Computed values

Experiment gives Co (Fm-3m) a saturation moment per atom of 1.7 μB (close-packed cubic). PW91 gives beta-Co a net moment of 1.61 μB/atom.

In experiments on unstrained SiO2 (P42/mnm), the optical gap is 8.75 eV (single crystal, 290 K, optical absorption threshold). HSE06@PBE predicts that stishovite (SiO2) in P42/mnm (uniaxial [110] strain of -1.2%) has a theoretical smallest direct gap of 7.631 eV.

optB88-vdW gives TlAgLu2 in Fm-3m (pressurized to 4.5 GPa) a volume of 22.7 Å³/atom.

r²SCAN+D3(BJ)-ATM predicts that CaCl2 in R-3m (at the lattice parameters of CdCl2) (remark: without LO-TO splitting) has a top optical phonon of 295 cm-1.

PET-MAD-S 1.6 (machine-learned potential) predicts that GaAlNP in R3m (at 2.5 GPa) has a volume of 15.1 Å³/atom.

When unstrained NaO4I (I41/a) is measured, the volume is 14.18 Å³/atom (diffraction). CHGNet 0.3.0 (machine-learned potential) predicts that NaO4I in I41/a (uniaxial [110] strain of -1.2%) has a volume of 14.4 Å³/atom.

r2SCAN gives Al3Y2Sc3N8 in Cm an energy of formation of -1.68 eV/atom.

PBE predicts that BaYbPBr in R3m has a volume of 32.1 Å³/atom.

MACE-MPA-0 (machine-learned potential) gives BeSe in Fm-3m a volume of 14.4 Å³/atom.

As measured, Au (Fm-3m) has a C44 of 42 GPa (fcc, 298 K), a Poisson's ratio of 0.42 (hard drawn), a longitudinal speed of sound of 3.2 km/s, a transverse speed of sound of 1200 m/s, or 1.2 km/s (293 K, hard-drawn) and a Debye temperature of 162 K (0 K, from elastic constants). r2SCAN gives fcc Au an elastic constant C44 of 29.86 GPa, a Poisson's ratio (Hill average) of 0.436, a longitudinal speed of sound in a polycrystal of 3.151 km/s, a transverse speed of sound in a polycrystal of 1.064 km/s and an elastic Debye temperature of 138.0 K.

PBEsol gives KI3 in I4/mmm (on the lattice of RbI3) (remark: doubtful) a density of states within about 0.2 eV of the Fermi level of 0.688 states/eV per atom.

PBEsol gives CoPt2NiSi4 in Pm an energy of formation of -0.70 eV/atom.

PBEsol+D3 predicts that BiAgCs2Br6 in P4/mmm (P4/mmm configuration, 33% heteroatomic pairs) (remark: doubtful: it includes the strain energy of another functional's geometry) has an energy relative to the Fm-3m order of 77.44 meV/atom.

PBEsol predicts that Cu3Ni2 in C2/m ((100) biaxial strain, ε∥ = +1.5%, ε⊥ = 0) has a mean distance to the nearest neighbour of 2.478 Å, a shortest distance from Ni to its first shell of neighbours of 2.467 Å and a longest distance from Ni to its first shell of neighbours of 2.546 Å.

PBE+D3(BJ) gives Cs3Cl2Br in P-6m2 a volume of 43.6 Å³/atom.

PBEsol predicts that α-Si3N4 (uniaxial [0001] strain of -0.8%) has a mean transverse strain of 0.185 %.

HSEsol gives NbVO4 in P21/c a net moment of 0.33 μB/atom.

LDA gives Sn2NiAg5 in Pmm2 (pressurized to 12 GPa) a longest distance from Sn to its first shell of neighbours of 2.909 Å and a change in volume of -7.480 %.

In experiments on unstrained Rb2SnCl6 (Fm-3m), the optical gap is 4.42 eV (powder, diffuse reflectance). GW (G₀W₀@PBE) predicts that vacancy-ordered double perovskite Rb2SnCl6 in Fm-3m (+3% uniaxial strain along [110]) has a theoretical band gap of 5.03 eV.

Experimentally, LuFe2 (Fd-3m) has a = 7.222 Å (C15 Cu2Mg type). PBEsol predicts that LuFe2 in Fd-3m has a lattice constant a of 7.009 Å, a density of 11.06 g/cm³ and a mean distance to the nearest neighbour of 2.621 Å.

PBEsol predicts that ScLa5O9 in P3m1 (remark: doubtful) has a hole mass (harmonic mean over directions) of 6.748 m_e.

PBE predicts that a 2D slab of Pb2SSe (under an in-plane biaxial strain of +1%) has an energy relative to the unstrained cell of 1.590 meV/atom and a mean in-plane stress, positive in tension of 0.534 N/m.

LDA predicts that WMoSeTe3 in P3m1 has a hole mass (harmonic mean over directions) of 1.375 m_e.

In the lab, unstrained ZrSSe (alloy, P-3m1) shows a band gap of 1.32 eV (optical absorption). PBE+D3(BJ) predicts that ZrSSe in C2/m (uniaxial [010] strain of +1.5%) has a theoretical band gap of 0.39 eV.

rev-vdW-DF2 predicts that ZrSiC2 in P-6m2 has a density of states within about 0.2 eV of the Fermi level of 0.376 states/eV per atom and a mean Fermi velocity of 3.065 10⁵ m/s.

PBE+D3(BJ) gives Sn2GeSiO8 in I-4 (biaxially strained by +1.5% in the (100) plane) a theoretical smallest direct gap of 1.519 eV.

PBE+D3(BJ) gives LiAsO2 in P3m1 (remark: doubtful: the cell is unstable against strain in DFT) an elastic constant C11 of 98.03 GPa, an elastic constant C12 of 122.0 GPa, an elastic constant C13 of 29.07 GPa, an elastic constant C33 of 104.2 GPa and an elastic constant C44 of 22.92 GPa.

MACE-MPA-0 (machine-learned potential) predicts that Cu4Ni3 in I4/mmm has a shear modulus (Hill average) of 62.28 GPa, a Young's modulus (Hill average) of 164.8 GPa, an elastic constant C11 of 271.4 GPa, an elastic constant C12 of 56.84 GPa, an elastic constant C13 of 133.2 GPa and an elastic constant C33 of 209.6 GPa.

SevenNet-0+D3(BJ) (machine-learned potential) gives WSSe in P3m1 ((0001) biaxial strain, ε∥ = +2.4%, ε⊥ = 0) an energy relative to the unstrained cell of 16.84 meV/atom and a mean in-plane stress, positive in tension of 5.675 GPa.

optB86b-vdW gives TiZrPb2O6 in I4/m a theoretical band gap of 2.09 eV.

LDA predicts that GeSi5 in I-4m2 (biaxially strained by -2.25% in the (001) plane) has a lowest optical phonon at the zone centre (negative if imaginary) of 104.2 cm⁻¹.

PBE predicts that SnTiC2 in R-3m (-3.6% biaxial strain in the (0001) plane) has a theoretical band gap of 0.00 eV.